Computed values

| Compound | Space group | Case | Theory | Remark | Result | lab value |
|---|---|---|---|---|---|---|
| tetragonal Fe4RhGa5 | P4/mmm | - | DFT-PBEsol | - | formation energy from the elements -0.3 eV atom⁻¹ | - |
| cubic ordered Sc0.75In0.25N | Pm-3m | ε_biax = -1% in the (001) plane | DFT (LDA) | - | theoretical bandgap energy 0.2 eV | - |
| 21R-silicon carbide | - | shear strain of +6.75% between the [1-100] and [11-20] directions | vdW-DF3-opt2 | - | theoretical bandgap energy 1.2 eV | unstrained SiC (21R, R3m): band gap = 2.86 eV (4.2 K, indirect, exciton gap (exciton binding energy not added)) |
| orthorhombic LaLuP2 | Imma | - | DFT (r2SCAN) | - | E − E(R-3m ordering) 36.33 meV/atom | - |
| monoclinic tetrafluorosilane | C2/c | - | r2SCAN+D3(BJ) | - | mean atomic volume 14 Å^3/atom | SiF4 (I-43m): volume = 15.83 Å³/atom (diffraction) |
| tetragonal Zr4CrCN4 | I4mm | - | DFT-PBEsol | - | spin polarisation near the Fermi level 8.08 % | - |
| Ba2PVN4 | P4mm | - | DFT (r2SCAN) | - | average DOS within approximately ±0.2 eV of the Fermi level 0.184 states/eV per atom; spin polarisation near the Fermi level 34.38 %; maximum atom-resolved spin moment 0.996 Bohr magnetons | - |
| rhombohedral CaGa2 | R-3m | - | DFT-PBEsol | - | average DOS within approximately ±0.2 eV of the Fermi level 0.490 states/eV per atom; avg. Fermi velocity v_F 6.898 10⁵ m/s | - |
| Fe2Sn | P-3m1 | no spin | DFT-PBEsol | - | theoretical bandgap energy 0.0 eV | - |
| pyrite-type PbO2 | Pa-3 | +0.5% biaxial strain in the (001) plane | DFT (r2SCAN) | - | strain-induced change in total energy 0.338 meV/atom; average of the two in-plane principal stresses (tension taken as positive) 1.061 GPa | - |
| trigonal NbW3Se7Te | P3m1 | under uniaxial strain of -3% in the [1-100] direction | HSE06+D3(BJ) | doubtful: this method may have relaxed the cell to another structure than the given one | average DOS within approximately ±0.4 eV of the Fermi level 0.201 states/eV per atom; strain-induced change in total energy 4.297 meV/atom; uniaxial stress σ (positive in tension) -2.630 GPa | - |
| Mg2TiSiN4 | Pmc21 | - | hybrid DFT (HSE06) | - | theoretical bandgap energy 3.6 eV | - |
| orthorhombic CN2OTe2 | P2_12_12_1 | - | r2SCAN+D3(BJ) | - | theoretical minimum vertical band gap 0.732 eV | - |
| TaRuCoAl | Pmmm | - | DFT-PBEsol | - | lattice parameter a 3.063 angstrom; length of lattice vector b 4.194 angstrom; cell length c 4.249 angstrom; density 11.19 g/cm³; nearest-neighbor distance averaged over all atoms 2.597 angstrom | - |
| BaPbSeTe | R3m | - | DFT (r2SCAN) | - | formation energy from the elements -1.4 eV atom⁻¹ | - |
| orthorhombic niobium(V) oxide | Pmma | ε_biax = +1% in the (001) plane | DFT (r2SCAN) | - | effective mass of electrons 0.57 m0 | Nb2O5 (α): electron mass = 4 m_e (oxygen-deficient, n-type, Seebeck effect) |